Calculations on monoclinic ZnCdGa4O8 in C2/m, monoclinic ([001], [010] shear strain component = +1.2%) with PBEsol (remark: doubtful) yield a mean electronic relative permittivity of 4.710 and a long-wavelength refractive index (mean over directions) of 2.170. With r2SCAN, we obtain for orthorhombic Ga2SSe2 in Imm2, orthorhombic a hole mass (harmonic mean over directions) of 1.121 m_e, a shear modulus (Hill average) of 22.49 GPa, a Young's modulus (Hill average) of 55.24 GPa, a Poisson's ratio (Hill average) of 0.228 and a longitudinal speed of sound in a polycrystal of 3.763 km/s. With PET-OMAD-S (machine-learned potential), we obtain for B2PSb in R3m (remark: without LO-TO splitting) a highest zone-center phonon frequency of 761 cm-1. Calculations on orthorhombic MgRhZn in Amm2, orthorhombic ((100) in-plane biaxial strain of +3%) with PET-OMAD-S (machine-learned potential) yield a volume of 15.0 Å³/atom. With PBEsol, we obtain for trigonal SrBaCu2As2 in P-3m1, trigonal a lowest optical phonon at the zone centre (negative if imaginary) of 78.01 cm⁻¹. Calculations on monoclinic KSeO2F in P2_1/m, monoclinic (+1.6% strain along [100], no Poisson relaxation) with HSE06 (remark: without LO-TO splitting) yield a highest zone-center phonon frequency of 936 cm-1. Calculations on hexagonal CaMg3 in P6_3/mmc, hexagonal with r2SCAN yield a volume of 26.8 Å³/atom. Calculations on tetragonal MgZr3 in I4/mmm, tetragonal ((001) in-plane biaxial strain of -0.75%) with PBEsol yield a mean Fermi velocity of 2.762 10⁵ m/s, an energy relative to the unstrained cell of 1.247 meV/atom and a mean in-plane stress, positive in tension of -1.183 GPa. With PBEsol, we obtain for rhombohedral HgCdSTe in R3m, rhombohedral a density of 6.642 g/cm³, a mean distance to the nearest neighbour of 2.598 Å, a lattice constant a of 4.368 Å, a lattice constant c of 21.45 Å and a mean distance from the Hg site to its 4 nearest neighbours of 2.669 Å. With HSE06, we obtain for orthorhombic MgScPt in Cmcm, orthorhombic a formation energy of -1.00 eV/atom. Calculations on orthorhombic tridymite (SiO2) in C222_1, orthorhombic ((100) in-plane biaxial strain of -1%) with PBEsol yield a volume of 14.9 Å³/atom. Experiment gives unstrained SiO2 (C2221) a volume of 15.08 Å³/atom (diffraction). Calculations on FeGa2Te4 in P-42m (-3.6% uniaxial strain along [001]) with HISS (remark: not the ground state) yield a computed band gap of 1.17 eV.